First-principles data

crystal  symmetry  case  theory  remark  mean atomic volume [Å^3/atom]  experiment
CaYAgTe3  Cmcm, orthorhombic  -  r2SCAN+D3(BJ)-ATM  -  29.3  -
wurtzite beryllia  -  -2.25% uniaxial strain along [0001]  PET-OMAD-S (machine-learned potential)  -  6.8  unstrained BeO (P63mc): volume 6.90 Å³/atom (diffraction)
Si3C  Imm2, orthorhombic  -  r2SCAN meta-GGA  -  15.0  -
ScRhNi2  P4/mmm, tetragonal  -  GAM  -  14.0  -
CsYSTe  R3m, rhombohedral  -  TM  -  33.1  -
BiSb3S4TeSe  Cm, monoclinic  -  rVV10  -  27.7  -
TaTiSi  I4/mmm  -  r2SCAN meta-GGA  -  15.5  -
Ga2S2Te  I41md  -  r2SCAN meta-GGA  -  26.1  -
Ga2GeTe  I-42d, tetragonal  +3% biaxial strain in the (001) plane  optPBE-vdW  -  29.0  -
PdBr4  I41md, tetragonal  -  HSE06 hybrid DFT  doubtful: it relaxed to a cell whose proportions differ from the given one's by over 8%  28.6  -
Re2GaC  R3m  -  DFT (PBEsol)  -  12.3  -
Cs2KMoBrF5  I4mm, tetragonal  -1.5% biaxial strain in the (001) plane  CHGNet 0.3.0+D3(BJ) (machine-learned potential)  -  23.1  -
Al2NP  Pmn21, orthorhombic  -2% biaxial strain in the (001) plane  DFT (PBEsol)  -  14.2  -
YGaO3  R-3c, rhombohedral  -  WC  -  11.1  -
InNbCu4  F-43m  -  HISS  -  14.4  -
ordered Si0.125Ge0.875  P-4m2, tetragonal  -  DFT-LDA  -  21.8  -
LaYO2H2  P-4m2, tetragonal  2 + 2 superlattice  DFT-LDA  -  13.0  -
In3B2As5  Imm2, orthorhombic  -  BEEF-vdW  -  22.7  -
ordered InSn0.5Ge0.5Se2  P2/m, monoclinic  -  DFT (PBEsol)  -  24.2  -
ordered ZnSnAs0.5Sb0.5Bi  P1, triclinic  -  HSE06 hybrid DFT  -  31.5  -
ordered Rb0.25K0.75BrF  Amm2, orthorhombic  -  HSE06 hybrid DFT  -  25.5  -
Sr4SnSe5  R-3m, rhombohedral  -  PBEsol0  -  29.3  -
ZrCuIn  F-43m, cubic  -  r2SCAN meta-GGA  -  19.9  -
KAlGeO4  I-4  -  DFT-LDA  -  15.2  -
tetrapalladium sulfide (Pd4S)  P-421c, tetragonal  +1% uniaxial strain along [110]  DFT (PBEsol)  -  14.5  -
ordered InSbTe1.5S0.5Se  Pm, monoclinic  -  HSE06+D3(BJ)  -  29.0  -
W2GaC  P63/mmc, hexagonal  at 6 GPa  r2SCAN meta-GGA  -  12.9  -
Mo4VRu  P4/mmm, tetragonal  -  DFT (PBEsol)  -  14.7  -
HfZrIn  P4/nmm, tetragonal  -3.6% biaxial strain in the (110) plane  PET-OMat-S (machine-learned potential)  -  22.1  -
KYS2  R-3m, rhombohedral  -1% biaxial strain in the (11-20) plane  HSE06 hybrid DFT  -  25.5  unstrained KYS2 (R-3m): volume 25.54 Å³/atom (293 K, diffraction)
AgHg2GaTe4  I-42m  -  DFT-LDA  -  31.6  -
hafnium dioxide (HfO2)  Pca21, orthorhombic  -  PET-OMAD-S+D3(BJ) (machine-learned potential)  -  10.8  HfO2 (P21/c): volume 11.53 Å³/atom (diffraction)